Simulation summary

Crystal  Space group  System  Theory  Remark  Result  measured
hexagonal V2SiP2S2  P-6m2, hexagonal  -  LAK  -  density of electronic states g(E) within roughly 0.2 eV on either side of the Fermi level 0.432 states/eV per atom  -
tetragonal Nb3Ru4Ni  I4/mmm, tetragonal  -  hybrid DFT (HSE06)  -  theoretical VBM–CBM gap 0.00 eV  -
TaNbN2  P-3m1  +0.75% biaxial strain in the (11-20) plane  PET-OMat-S (machine-learned potential)  -  strain energy 2.439 meV per atom; average of the two in-plane principal stresses (tension taken as positive) 4.726 GPa  -
TiGeO4  I-4  +0.75% biaxial strain in the (001) plane  DFT (r2SCAN)  -  strain energy 0.131 meV per atom; average of the two in-plane principal stresses (tension taken as positive) 0.138 GPa  -
orthorhombic C6H9FO4  P2_12_12_1, orthorhombic  -  rVV10  -  frequency of the lowest Γ-point optical mode (negative values denote imaginary frequencies) 43.85 1/cm  -
tetragonal Cd4SnS3Se2  I4/mmm, tetragonal  at 1 GPa  DFT (r2SCAN)  -  a-axis lattice constant 3.962 Å; cell parameter along the c axis 27.98 Å; crystallographic density Dx 6.219 g/cm³; average nearest-neighbor distance ⟨dNN⟩ 2.726 Å; mean Cd-site bond distance (CN = 6) 2.791 Å  -
trigonal GaS (gallium monosulfide)  P-3m1, trigonal  -  PET-OMAD-S+D3(BJ) (machine-learned potential)  -  V/N 20.1 Å^3/atom  GaS (P63/mmc): volume = 21.57 Å³/atom (diffraction)
orthorhombic Fe6Pt5Ni  Immm, orthorhombic  +2% isotropic strain within the (100) plane  BEEF-vdW  -  theoretical VBM–CBM gap 0.00 eV  -
oxammite (C2H10N2O5)  -  -  r2SCAN+D3(BJ)  -  electron effective mass m* 1.79 m_e  -
rhombohedral Ga3AlBAs5  R3m, rhombohedral  using the Ga3AlBP5 cell parameters  DFT (PBEsol)  -  Hill shear modulus 47.47 GPa; Young's modulus E in the Hill approximation 126.7 GPa; C11 192.4 GPa; C12 87.93 GPa; C13 87.28 GPa  -
orthorhombic PtAg3Cu4  Pmm2, orthorhombic  -  DFT (r2SCAN)  -  largest Pt–ligand distance in the first coordination shell 2.841 Å  -
orthorhombic Mg3YTe4  Cmmm, orthorhombic  -  DFT (PBEsol)  without LO-TO splitting  maximum zone-center phonon frequency (no LO-TO splitting) 244 1/cm  -
orthorhombic Ag5Pd3Al  Imm2, orthorhombic  -2.4% isotropic strain within the (010) plane  DFT (PBEsol)  -  theoretical VBM–CBM gap 0.00 eV  -
hexagonal Ta2VN3  P-6, hexagonal  -  DFT (PBEsol)  -  density of electronic states g(E) within roughly 0.2 eV on either side of the Fermi level 0.223 states/eV per atom  -
CuFe2Si  Fm-3m  -  BEEF-vdW  -  net magnetic moment μ 0.64 μ_B/atom  -
tetragonal Fe7Pt  P4/mmm, tetragonal  -  DFT (PBEsol)  -  density of electronic states g(E) within roughly 0.2 eV on either side of the Fermi level 0.748 states/eV per atom; spin polarization P close to the Fermi level -12.66 %; largest local magnetic moment (spin contribution) 2.599 μ_B  -